GaAl$_3$P$_3$As (space group No. 8) / r2SCAN / computed widest gap near the Fermi level: 1.788 eV / computed gap between filled and empty levels: 1.788 eV
(100) Mg$_2$InBi surface (space group No. 59), t$_{film}$ = 13.3 Å / rev-vdW-DF2 / computed band gap: 0.00 eV
TaW$_4$MoN$_6$ (space group No. 187), neutral C interstitial defect (C$_\text{i}$), relative to the pure elements, supercell of 48 atoms / rMS-RPBEl (remark: doubtful: it includes the strain energy of another functional's geometry) / defect formation energy: 2.46 eV
Pb$_2$TiSnO$_6$ (space group No. 123) / r2SCAN / elastic constant C33: 303.9 GPa / elastic constant C44: 95.79 GPa / Poisson's ratio (Hill average): 0.275 / longitudinal speed of sound in a polycrystal: 5.958 km/s / transverse speed of sound in a polycrystal: 3.319 km/s / elastic Debye temperature: 469.0 K
(10$\bar{1}$0) Ti$_2$Rh$_3$Cu surface (space group No. 164), t$_{film}$ = 7.4 Å / PET-OMat-S (machine-learned potential) / surface energy: 2.05 J/m²
Zr$_3$Pt$_3$ZnAl$_2$, thin film exposing the (010) face, ~12 Å slab cut parallel to the {10-10} planes of the hexagonal parent structure / HISS+SOC / density of states within about 0.2 eV of the Fermi level: 0.421 states/eV per atom
CaBi$_2$O$_4$ (space group No. 43) / MACE-MPA-0 (machine-learned potential) / shear modulus (Hill average): 21.69 GPa / Young's modulus (Hill average): 59.74 GPa / Poisson's ratio (Hill average): 0.377 / longitudinal speed of sound in a polycrystal: 3.873 km/s / transverse speed of sound in a polycrystal: 1.721 km/s / elastic Debye temperature: 225.3 K
Pt$_2$Pd$_{12}$CdAg (space group No. 139) / MACE-MPA-0 (machine-learned potential) / shear modulus (Hill average): 49.00 GPa / Young's modulus (Hill average): 132.5 GPa / highest zone-centre vibration of the computed cell: 192.6 cm⁻¹ / Poisson's ratio (Hill average): 0.352 / longitudinal speed of sound in a polycrystal: 4.167 km/s / transverse speed of sound in a polycrystal: 1.992 km/s
CsAgO (space group No. 139) / vdW-DF3-opt1 / volume: 26.0 Å³ per atom [lab value: volume 26.96 Å³/atom (diffraction)]
orthorhombic TiAlO3 (titanium aluminum oxide) (space group Pnma, no. 62) / r2SCAN / volume: 9.0 Å³ per atom
scheelite-type KTcO4 (space group I41/a), (001) surface, 9.4 Å film / r2SCAN / electron affinity: 4.15 eV
(110) HfPdCu surface (space group No. 123), t$_{film}$ = 4.7 Å / vdW-DF-C09 / work function: 4.05 eV
(11$\bar{2}$0) Pd$_2$CuAl$_3$ surface (space group No. 164), t$_{film}$ = 6.4 Å / r2SCAN / mean distance to the nearest neighbour: 2.561 Å / distance between the film's outermost nuclei: 4.393 Å / shortest distance between two atoms: 2.516 Å
Ni$_6$In$_2$SnSb (space group No. 25), neutral In monovacancy (V$_\text{In}$) (site 1 of 2), relative to the pure elements, supercell of 30 atoms / PBEsol / defect formation energy: 3.07 eV
AlGaSbAs (space group No. 65) / PET-OMAD-S (machine-learned potential) / bulk modulus: 51 GPa
V4CrW (space group P2/m) / HSE06 / computed band gap: 0.00 eV
NiSn2 (space group Pnma), (010) surface, 8.0 Å film / LDA (remark: doubtful: it includes the strain energy of another functional's geometry) / surface energy: 1.06 J/m²
NbCrN (space group P4/nmm), Hf substituting for Nb, 1 in 8 / PBEsol / density of states within about 0.4 eV of the Fermi level: 0.386 states/eV per atom
(100) Hf$_4$GeSi surface (space group No. 97), t$_{film}$ = 6.5 Å / PBEsol / surface energy: 2.72 J/m²
Mg2SiTe4 (space group I-42m), neutral Si vacancy, 56-atom cell, from the pure elements / r2SCAN / defect formation energy: 3.22 eV
In$_3$GaSc$_2$P$_6$ (space group No. 21) / PBEsol / energy of formation: -0.43 eV per atom
lanthanum scandate (space group No. 148) / HSE06 / elastic constant C44: 50.73 GPa / Poisson's ratio (Hill average): 0.337 / longitudinal speed of sound in a polycrystal: 6.206 km/s / transverse speed of sound in a polycrystal: 3.075 km/s / elastic Debye temperature: 423.2 K
(010) Y$_3$Ru$_2$Ge$_4$ surface (space group No. 12), t$_{film}$ = 8.6 Å / r2SCAN / computed band gap: 0.00 eV
Pd$_2$NiSn$_4$ (space group No. 166) / r2SCAN / volume: 20.2 Å³ per atom